Simulation summary

compound; symmetry; case; method; result; lab value
Cu3Au-type MnNi3; -; under uniaxial strain of -2% in the [001] direction; DFT-r2SCAN; cell volume per atom 11.1 Å^3/atom; unstrained MnNi3 (Pm-3m): volume = 11.60 Å³/atom (diffraction)
SnSi5; I-4m2; at 3 GPa; DFT-HSE06; theoretical VBM–CBM gap 0.86 eV; -
VPt3; Pm-3m, no. 221; -; DFT-r2SCAN; cell volume per atom 14.8 Å^3/atom; volume = 14.59 Å³/atom (diffraction)
Ca4PoTe3; Pm-3m; -; PET-MAD-S 1.6 (machine-learned potential); "isotropic shear modulus μ (Hill approximation) 26.05 GPa; VRH-averaged elastic modulus E 64.18 GPa; highest Γ-point phonon frequency of the simulation cell 166.2 cm-1; mixing energy relative to CaPo and CaTe in the Fm-3m structure 3.055 meV per atom; Poisson's ratio ν_H in the Hill approximation 0.232; v_L (polycrystal) 3.975 km/s"; -